Q: What does PET-OMAD-S (machine-learned potential) give for Sn2Ge3Se5 [C2/m] (+1% biaxial strain in the (001) plane)?
A: The volume is 23.6 Å³ per atom.

Q: What does DFT (LDA) give for L12 Co3Ta [Pm-3m]?
A: The volume is 11.2 Å³ per atom.
As measured, Co3Ta (Pm-3m) has a volume of 12.36 Å³/atom (diffraction).

Q: What does DFT-PBE give for ScGa5N6 [P3m1]?
A: The volume is 12.2 Å³ per atom.

Q: What does SevenNet-0 (machine-learned potential) give for InGaPAs [I212121]?
A: The volume is 24.8 Å³ per atom.

Task: estimate the DFT-PBE result for titanium orthosilicate [I-4].
Answer: volume 20.9 Å³ per atom

Q: What does DFT-PBEsol give for Ca3PSb [Pmm2]?
A: The volume is 33.7 Å³ per atom.

Task: estimate the DFT-r2SCAN result for molybdenum diphosphide [Cmc21].
Answer: volume 14.8 Å³ per atom

Q: What does DFT-PBE give for Co9Fe [Amm2] ([010] axis strained uniaxially by -1%)?
A: The volume is 10.9 Å³ per atom.

Q: What does AM05 give for niobium monophosphide [P-6m2]?
A: The volume is 15.6 Å³ per atom.

Task: estimate the SevenNet-0 (machine-learned potential) result for AlGa2P3 [Cm].
Answer: volume 20.9 Å³ per atom

Task: estimate the SevenNet-0 (machine-learned potential) result for Co7Fe [P4/mmm] ([100] axis strained uniaxially by -0.5%).
Answer: volume 10.9 Å³ per atom

Task: estimate the DFT-PBEsol result for HgCdMgTe3 [P3m1].
Answer: volume 34.1 Å³ per atom

Task: estimate the CHGNet 0.3.0 (machine-learned potential) result for Ni4FeLa [P-6m2] (+1.2% biaxial strain parallel to (11-20)).
Answer: volume 14.7 Å³ per atom

Q: What does rev-vdW-DF2 give for GeSi3O8 [P2/m] ([100] axis strained uniaxially by -3.6%)?
A: The volume is 8.2 Å³ per atom.

Q: What does DFT-r2SCAN give for Cd3ZnSe4 [Pc]?
A: The volume is 27.2 Å³ per atom.

Task: estimate the r²SCAN+D3(BJ) result for Pt4S2Se3Te3 [P3m1].
Answer: volume 21.7 Å³ per atom

Q: What does PET-MAD-S 1.6 (machine-learned potential) give for Si8CGe7 [Amm2] ([100] axis strained uniaxially by +1%)?
A: The volume is 19.7 Å³ per atom.

Task: estimate the DFT-r2SCAN result for CsFeS2 [Immm] (+0.5% uniaxial strain along [010]).
Answer: volume 29.7 Å³ per atom
Measurements on unstrained CsFeS2 (Immm) find a volume of 28.79 Å³/atom (diffraction).

Q: What does DFT-PBEsol give for Ir2NiGe2Si [P3m1]?
A: The volume is 14.1 Å³ per atom.

Q: What does DFT-PBEsol give for Al2NiMo [Fm-3m]?
A: The volume is 13.3 Å³ per atom.

Task: estimate the DFT-r2SCAN result for Hf2ScKO6 [Amm2].
Answer: volume 13.6 Å³ per atom

Task: estimate the MACE-MPA-0 (machine-learned potential) result for Mn2CaSrO6 [P4/mmm] (remark: not the ground state).
Answer: volume 11.3 Å³ per atom

Task: estimate the DFT-PBEsol result for ThAl [Cmcm] (+2.4% uniaxial strain along [100]).
Answer: volume 26.1 Å³ per atom

Q: What does DFT-PBEsol give for NbV2MoO6 [R3] (remark: doubtful)?
A: The volume is 10.3 Å³ per atom.